First-principles data

InAlS₃ (space group #36), two-dimensional crystal, 2 ML | HSE06+D3 | calculated band gap: 3.3 eV
NiCu₅Al₄(010) (space group #8), t_film = 8.1 Å | HSE | calculated band gap: 0.0 eV
HfZr₂(101̄0) (space group #191), t_film = 17.1 Å | GGA-PBEsol | calculated band gap: 0.0 eV; vs expt.: bulk HfZr2 (phase not stated): band gap 0 eV (a metal, no gap)
CuGaAl(100) (space group #129), t_film = 10.2 Å | GAM | calculated band gap: 0.0 eV
HBiSe₂O₆ (space group #36) | HSE12 | calculated band gap: 5.3 eV
Ba₂Ag₃In₆(101̄0) (space group #189), t_film = 22.3 Å | HSE | calculated band gap: 0.0 eV
Ni10Al2Se3S (space group Amm2) | r2SCAN+rVV10 | calculated band gap: 0.0 eV
GaAl₃P₂Sb₂ (space group #8) | HSE | calculated band gap: 1.2 eV
Bi₂SSe₂ (space group #160), two-dimensional crystal, 3 ML | HSE06+D3 | calculated band gap: 0.9 eV
CsBr₂(100) (space group #139), t_film = 12.2 Å | sX-LDA | calculated band gap: 2.2 eV
HfV₃In₂C₂(112̄0) (space group #156), t_film = 6.1 Å | r2SCAN+rVV10 | calculated band gap: 0.0 eV
UAsS(100) (space group #139), t_film = 5.7 Å | HSE | calculated band gap: 0.0 eV; vs expt.: bulk UAsS (P4/nmm): band gap 0 eV (a metal, no gap)
TaNbP₄ (space group #2) | HSE | calculated band gap: 0.0 eV
YCoAl₂ (space group #63) | WC | calculated band gap: 0.0 eV
Pd₈Ga₂Ge(001) (space group #71), t_film = 11.4 Å | HSEsol | calculated band gap: 0.0 eV
Rh₅Ge₃(100) (space group #55), t_film = 10.8 Å | HSE | calculated band gap: 0.0 eV; vs expt.: bulk Rh5Ge3 (Pbam): band gap 0 eV (a metal, no gap)
Zr2AlSi2, (100) film, about 8 Å thick (on the ordered crystal's own axes), with Ga for the outermost Al | PBEsol+D3(BJ)-ATM | calculated band gap: 0.0 eV
Si3Ge2Sn (space group I-4m2) | HISS | calculated band gap: 1.0 eV
TaNiSi(101̄0) (space group #189), t_film = 10.6 Å | GGA-PBEsol | calculated band gap: 0.0 eV
VCo3Ni3 (space group P63/m), (10-10) surface, 11.4 Å film | r2SCAN+rVV10 (remark: doubtful) | calculated band gap: 0.0 eV
RbAlBiH (space group P3m1) | PBEsol0 | calculated band gap: 1.8 eV
Ba₂CuAg₃O₄ (space group #12) | HSE03 | calculated band gap: 2.8 eV
Sb2SeTe2 (space group P-1), sheet, 2 layers | rVV10 | calculated band gap: 0.3 eV; vs expt.: bulk Sb2SeTe2 (alloy, R-3m): band gap 0.38 eV (4.2 K, infrared transmission)
BeZn₄S₅(112̄0) (space group #160), t_film = 7.4 Å | r2SCAN+D3(BJ)-ATM | calculated band gap: 3.2 eV